Experimentally, SrCd (Pm-3m) has a = 4.011 Å (CsCl type). SrCd (Pm-3m) was studied in DFT (PBEsol), where its unit-cell edge length a equals 3.976 angstrom, its density ρ equals 5.283 g/cm³ and its average nearest-neighbor distance ⟨dNN⟩ equals 3.444 angstrom.
In the lab, Li2Te (Fm-3m) shows a = 6.517 Å and a density of 3.39 g/cm³ (fluorite, X-ray). antifluorite lithium telluride was studied in DFT (PBEsol), where its unit-cell edge length a equals 6.447 angstrom, its density ρ equals 3.507 g/cm³, its average nearest-neighbor distance ⟨dNN⟩ equals 2.792 angstrom and its average distance between Li and its 4 nearest neighbours equals 2.792 angstrom.
As measured, unstrained NaInO2 (rhombohedral delafossite, R-3m) has a = 3.235 Å (hexagonal setting). Within DFT (PBEsol), sodium indate (R-3m, no. 166) (-0.5% strain applied along the [0001] axis) is found to have a unit-cell edge length a of 3.248 angstrom, a c of 16.31 angstrom, a density ρ of 5.679 g/cm³, an average nearest-neighbor distance ⟨dNN⟩ of 2.265 angstrom, a minimum first-shell distance around In of 2.210 angstrom and a maximum distance from In to its first-shell neighbors of 2.210 angstrom.
In the lab, SiO2 (low quartz, P3121) shows a = 4.914, c = 5.406 Å (298 K, synthetic, containing Li and Al in solid solution). In the lab, unstrained SiO2 (α-quartz, P3121) shows a density of 2.6 g/cm³ (single crystal). Within DFT (PBEsol), α-quartz silica (biaxially strained by +3% in the (0001) plane) is found to have a unit-cell edge length a of 5.107 angstrom, a c of 5.436 angstrom, a density ρ of 2.438 g/cm³, an average nearest-neighbor distance ⟨dNN⟩ of 1.622 angstrom, a minimum first-shell distance around O of 1.622 angstrom and a maximum distance from O to its first-shell neighbors of 1.623 angstrom.
In experiments on unstrained Zr2Ag (I4/mmm), a = 3.246, c = 12.004 Å (X-ray powder diffraction). Within DFT (PBEsol), Zr2Ag (I4/mmm) (-0.75% biaxial strain in the (001) plane) is found to have a unit-cell edge length a of 3.193 angstrom, a c of 12.06 angstrom, a density ρ of 7.840 g/cm³, an average nearest-neighbor distance ⟨dNN⟩ of 2.990 angstrom, a minimum first-shell distance around Ag of 2.990 angstrom and a maximum distance from Ag to its first-shell neighbors of 3.193 angstrom.
Within r2SCAN meta-GGA, Al3NP2 (P3m1) (-1.6% biaxial strain in the (11-20) plane) is found to have a unit-cell edge length a of 3.577 angstrom, a c of 8.815 angstrom, a density ρ of 2.630 g/cm³, an average nearest-neighbor distance ⟨dNN⟩ of 2.103 angstrom, a minimum first-shell distance around N of 1.874 angstrom and a maximum distance from N to its first-shell neighbors of 2.163 angstrom.
Within DFT (PBEsol), CuPt-ordered InAlP2 (R3m) is found to have a unit-cell edge length a of 4.007 angstrom, a c of 19.65 angstrom, a density ρ of 3.716 g/cm³ and an average nearest-neighbor distance ⟨dNN⟩ of 2.406 angstrom.
When Zn2CaP2 (P-3m1) is measured, a = 4.038, c = 6.836 Å (trigonal P-3m1 Zintl phase, powder X-ray diffraction refinement). Within DFT (PBEsol), Zn₂CaP₂ (P-3m1, no. 164) is found to have a unit-cell edge length a of 3.986 angstrom, a c of 6.733 angstrom, a density ρ of 4.171 g/cm³ and an average nearest-neighbor distance ⟨dNN⟩ of 2.506 angstrom.
Experiment gives unstrained CaGaSiH (P3m1) a = 4.091, c = 4.763 Å (diffraction). CaGaSiH (P3m1) (-1.5% biaxial strain in the (0001) plane) was studied in DFT (PBEsol), where its unit-cell edge length a equals 3.993 angstrom, its c equals 4.664 angstrom, its density ρ equals 3.582 g/cm³, its minimum first-shell distance around Ca equals 2.324 angstrom and its maximum distance from Ca to its first-shell neighbors equals 2.324 angstrom.
Al₂GaInP₄ (I-42m, no. 121) was studied in DFT (PBEsol), where its unit-cell edge length a equals 5.571 angstrom, its c equals 11.06 angstrom, its density ρ equals 3.505 g/cm³ and its average nearest-neighbor distance ⟨dNN⟩ equals 2.382 angstrom.
ordered Ga₀.₅Al₀.₅Sb (P-4m2, no. 115) was studied in DFT (PBEsol), where its unit-cell edge length a equals 4.347 angstrom, its c equals 6.134 angstrom, its density ρ equals 4.874 g/cm³ and its average nearest-neighbor distance ⟨dNN⟩ equals 2.657 angstrom.
In experiments on TlNaO2 (α-NaFeO2 type, R-3m) at ambient pressure, a = 3.35, c = 16.52 Å. TlNaO₂ (R-3m, no. 166) (under 1.5 GPa pressure) was studied in DFT (PBEsol), where its unit-cell edge length a equals 3.354 angstrom, its c equals 16.33 angstrom, its density ρ equals 8.124 g/cm³, its average nearest-neighbor distance ⟨dNN⟩ equals 2.334 angstrom, its minimum first-shell distance around O equals 2.299 angstrom and its maximum distance from O to its first-shell neighbors equals 2.438 angstrom.
Experimentally, unstrained GaN (hexagonal, P63mc) has a = 3.189, c = 5.182 Å (300 K). Experimentally, unstrained GaN (wurtzite, P63mc) has a density of 6.1 g/cm³ (300 K). gallium nitride (-1% strain applied along the [0001] axis) was studied in DFT (PBEsol), where its unit-cell edge length a equals 3.189 angstrom, its c equals 5.134 angstrom, its density ρ equals 6.150 g/cm³, its average nearest-neighbor distance ⟨dNN⟩ equals 1.944 angstrom, its minimum first-shell distance around N equals 1.944 angstrom and its maximum distance from N to its first-shell neighbors equals 1.944 angstrom.
Experiment gives LiH (Fm-3m) a = 4.085 Å (rock salt, X-ray diffraction) and a density of 0.78 g/cm³ (cubic, 298 K). Within DFT (PBEsol), lithium hydride (Fm-3m, no. 225) is found to have a unit-cell edge length a of 3.981 angstrom, a density ρ of 0.837 g/cm³, an average nearest-neighbor distance ⟨dNN⟩ of 1.990 angstrom and an average distance between Li and its 6 nearest neighbours of 1.990 angstrom.
Experimentally, MgCd (Pmma) has a = 5.005, b = 3.227, c = 5.277 Å (diffraction, on the paper's own axes). B19 Mg₀.₅Cd₀.₅ was studied in DFT (PBEsol), where its unit-cell edge length a equals 4.923 angstrom, its b lattice parameter equals 3.205 angstrom, its c equals 5.187 angstrom, its density ρ equals 5.547 g/cm³ and its average nearest-neighbor distance ⟨dNN⟩ equals 3.017 angstrom.
ordered Sc₀.₅Al₀.₅N (R-3m, no. 166) (biaxially strained by -2.4% in the (0001) plane) was studied in DFT (PBEsol), where its unit-cell edge length a equals 2.957 angstrom, its c equals 14.81 angstrom, its density ρ equals 4.441 g/cm³, its average nearest-neighbor distance ⟨dNN⟩ equals 2.079 angstrom, its minimum first-shell distance around N equals 2.050 angstrom and its maximum distance from N to its first-shell neighbors equals 2.166 angstrom.
In the lab, MgCN2 (R-3m) shows a = 3.273, c = 14.128 Å (powder X-ray diffraction). Within r2SCAN meta-GGA, magnesium cyanamide (R-3m, no. 166) is found to have a unit-cell edge length a of 3.256 angstrom, a c of 14.13 angstrom, a density ρ of 2.471 g/cm³, an average nearest-neighbor distance ⟨dNN⟩ of 1.467 angstrom, a minimum first-shell distance around N of 1.226 angstrom and a maximum distance from N to its first-shell neighbors of 1.226 angstrom.
Within DFT (PBEsol), GaBAs2 (R3m) is found to have a unit-cell edge length a of 3.681 angstrom, a c of 18.40 angstrom, a density ρ of 5.316 g/cm³ and an average nearest-neighbor distance ⟨dNN⟩ of 2.174 angstrom.
As measured, LiRuGa2 (Fm-3m) has a = 6.077 Å (diffraction). LiRuGa2 (Fm-3m) was studied in DFT (PBEsol), where its unit-cell edge length a equals 5.983 angstrom, its density ρ equals 7.676 g/cm³ and its average nearest-neighbor distance ⟨dNN⟩ equals 2.591 angstrom.
In the lab, BeS (F-43m) shows a = 4.865 Å (sphalerite, 298 K) and a density of 2.36 g/cm³ (ZnS type). Within DFT (PBEsol), B3 beryllium sulfide is found to have a unit-cell edge length a of 4.837 angstrom, a density ρ of 2.411 g/cm³, an average nearest-neighbor distance ⟨dNN⟩ of 2.094 angstrom, a minimum first-shell distance around S of 2.094 angstrom and a maximum distance from S to its first-shell neighbors of 2.094 angstrom.
GaSc₂N₃ (I4/mmm, no. 139) was studied in r2SCAN meta-GGA, where its unit-cell edge length a equals 3.148 angstrom, its c equals 13.20 angstrom, its density ρ equals 5.121 g/cm³ and its average nearest-neighbor distance ⟨dNN⟩ equals 2.149 angstrom.
zinc germanium nitride (R-3m, no. 166) (biaxially strained by +1% in the (0001) plane) was studied in DFT (PBEsol), where its unit-cell edge length a equals 2.984 angstrom, its c equals 14.99 angstrom, its density ρ equals 7.157 g/cm³, its average nearest-neighbor distance ⟨dNN⟩ equals 2.087 angstrom, its minimum first-shell distance around Ge equals 2.044 angstrom and its maximum distance from Ge to its first-shell neighbors equals 2.044 angstrom.
Within DFT (PBEsol), CuAu-ordered Ga₀.₅Al₀.₅As (P-4m2, no. 115) (-0.8% strain applied along the [001] axis) is found to have a unit-cell edge length a of 4.022 angstrom, a c of 5.614 angstrom, a density ρ of 4.509 g/cm³, an average nearest-neighbor distance ⟨dNN⟩ of 2.452 angstrom, a minimum first-shell distance around As of 2.451 angstrom and a maximum distance from As to its first-shell neighbors of 2.454 angstrom.
When Ca (Fm-3m) is measured, a = 5.582 Å (293 K) and the density is 1550 kg/m³ (α fcc, 298 K). Within DFT (PBEsol), α-calcium is found to have a unit-cell edge length a of 5.456 angstrom, a density ρ of 1.639 g/cm³, an average nearest-neighbor distance ⟨dNN⟩ of 3.858 angstrom, a minimum first-shell distance around Ca of 3.858 angstrom and a maximum distance from Ca to its first-shell neighbors of 3.858 angstrom.
Within rev-vdW-DF2, GaAlO3 (R3m) (+1% biaxial strain in the (0001) plane) is found to have a unit-cell edge length a of 3.059 angstrom, a density ρ of 4.725 g/cm³, an average nearest-neighbor distance ⟨dNN⟩ of 1.871 angstrom, a minimum first-shell distance around Al of 1.921 angstrom and a maximum distance from Al to its first-shell neighbors of 2.087 angstrom.
When unstrained CuRhO2 (CsCl2I type, R-3m) is measured, a = 3.075, c = 17.165 Å. delafossite CuRhO2 (R-3m) (+0.8% biaxial strain in the (0001) plane) was studied in r2SCAN meta-GGA, where its unit-cell edge length a equals 3.114 angstrom, its c equals 16.97 angstrom, its density ρ equals 6.938 g/cm³, its average nearest-neighbor distance ⟨dNN⟩ equals 1.887 angstrom, its minimum first-shell distance around Rh equals 2.056 angstrom and its maximum distance from Rh to its first-shell neighbors equals 2.056 angstrom.
When CdS (F-43m) is measured, a = 5.818 Å and the density is 4.82 g/cm³ (cubic). Within DFT (PBEsol), zinc-blende CdS (F-43m) is found to have a unit-cell edge length a of 5.823 angstrom, a density ρ of 4.860 g/cm³, an average nearest-neighbor distance ⟨dNN⟩ of 2.522 angstrom, a minimum first-shell distance around Cd of 2.522 angstrom and a maximum distance from Cd to its first-shell neighbors of 2.522 angstrom.
When Li2CaGeO4 (I-42m) is measured, a = 5.141, c = 6.595 Å. Within DFT (PBEsol), lithium calcium germanate (I-42m, no. 121) is found to have a unit-cell edge length a of 5.120 angstrom, a c of 6.569 angstrom, a density ρ of 3.676 g/cm³, an average nearest-neighbor distance ⟨dNN⟩ of 1.892 angstrom, a minimum first-shell distance around O of 1.772 angstrom and a maximum distance from O to its first-shell neighbors of 1.955 angstrom.
In experiments on NiYSb (F-43m), a = 6.312 Å (diffraction). half-Heusler NiYSb was studied in DFT (PBEsol), where its unit-cell edge length a equals 6.272 angstrom, its density ρ equals 7.252 g/cm³, its average nearest-neighbor distance ⟨dNN⟩ equals 2.716 angstrom and its average distance between Y and its 4 nearest neighbours equals 2.716 angstrom.
Experiment gives unstrained SiC (2H wurtzite, P63mc) a density of 3.2 g/cm³ (single crystal, X-ray density, X-ray diffraction). Experiment gives unstrained SiC (α, wurtzite, P63mc) a = 3.081, c = 5.039 Å. 2H-SiC (P63mc) (+3% biaxial strain in the (0001) plane) was studied in DFT (PBEsol), where its unit-cell edge length a equals 3.168 angstrom, its c equals 5.017 angstrom, its density ρ equals 3.054 g/cm³, its average nearest-neighbor distance ⟨dNN⟩ equals 1.904 angstrom, its minimum first-shell distance around Si equals 1.904 angstrom and its maximum distance from Si to its first-shell neighbors equals 1.926 angstrom.
As measured, unstrained Ti2CS (P63/mmc) has a density of 4.62 g/cm³ (theoretical density from lattice parameters). As measured, unstrained Ti2CS (hexagonal 211 MAX phase, P63/mmc) has a = 3.204, c = 11.211 Å (ceramic). Ti2CS (P63/mmc) (-1% biaxial strain in the (0001) plane) was studied in DFT (PBEsol), where its unit-cell edge length a equals 3.133 angstrom, its c equals 11.21 angstrom, its density ρ equals 4.870 g/cm³, its average nearest-neighbor distance ⟨dNN⟩ equals 2.214 angstrom, its minimum first-shell distance around S equals 2.471 angstrom and its maximum distance from S to its first-shell neighbors equals 2.471 angstrom.
As measured, unstrained YNi2B2C (I4/mmm) has a = 3.533 Å (diffraction). Within DFT (PBEsol), yttrium nickel borocarbide (I4/mmm, no. 139) (biaxially strained by -3% in the (001) plane) is found to have a unit-cell edge length a of 3.397 angstrom, a c of 10.61 angstrom, a density ρ of 6.508 g/cm³, an average nearest-neighbor distance ⟨dNN⟩ of 1.832 angstrom, a minimum first-shell distance around C of 1.493 angstrom and a maximum distance from C to its first-shell neighbors of 1.493 angstrom.